1. orthorhombic niobium dioxide bromide (Pnma): r²SCAN+rVV10 theoretical Kane energy at the minimum direct band gap 0.00 eV
2. monoclinic RhTa₅O₁₄ (P2/c): r²SCAN+rVV10 incompressibility 157 GPa
3. LaFe6Pt2TlSb24 (R-3), (11-20) surface, no spin: r2SCAN (remark: may be polar) surface energy σ 0.98 J/m2
4. delafossite CuGaO2 (R-3m), temperature: 300, mass of: O, mass: 4.0: Boltzmann equation in the hybrid HSE06, with O's mass set to 4 coherence fraction κC/κL at 300 K (HSE06 phonon BTE, one element's mass changed) 0.22 %, four-phonon scattering fraction for heat-carrying phonons at 300 K (BTE, HSE06, one element's mass changed) 10.6 %, Λ50% of κL accumulation (300 K, BTE, HSE06, one element's mass changed) 146.1 nm, a-axis phonon thermal conductivity κph at T = 300 K from HSE06 Boltzmann transport with one element's mass artificially changed 36.74 W/m·K, κL along b at 300 K (BTE, HSE06, one element's mass modified) 36.74 W/m·K, c-axis κL at 300 K (HSE06, phonon BTE, one element's mass modified) 73.47 W/m·K
5. triclinic Sc₄Ti₃O₁₂ (P1̄), (112)-oriented surface: r2SCAN surface energy σ 0.91 J/m2
6. orthorhombic KTlS (Pnma): PBEsol average volume per atom 30.0 Å³/atom
7. cubic Tl₃TaO₄ (I4̄3m): r2SCAN crystallographic density Dx 8.78 g/cm³, signed distance to the hull of all other phases (positive above) 152 meV per atom
8. cubic BaBi₂Si₃O₉(TeO₃) (P2₁3), (100)-oriented surface: r2SCAN ionization energy 5.71 eV
9. tetragonal iron dioxide (I4₁/amd): r2SCAN average volume per atom 11.2 Å³/atom; vs lab value: FeO2 (P1): volume = 14.21 Å³/atom (diffraction)
10. Cu3SiS4 (I-42m): r2SCAN formation energy -0.54 eV/atom
11. monoclinic Ge₄SiO₄TeSe₅ (C2): r2SCAN theoretical VBM–CBM gap 2.21 eV
12. osarsite (OsAsS): r²SCAN+rVV10 average volume per atom 16.4 Å³/atom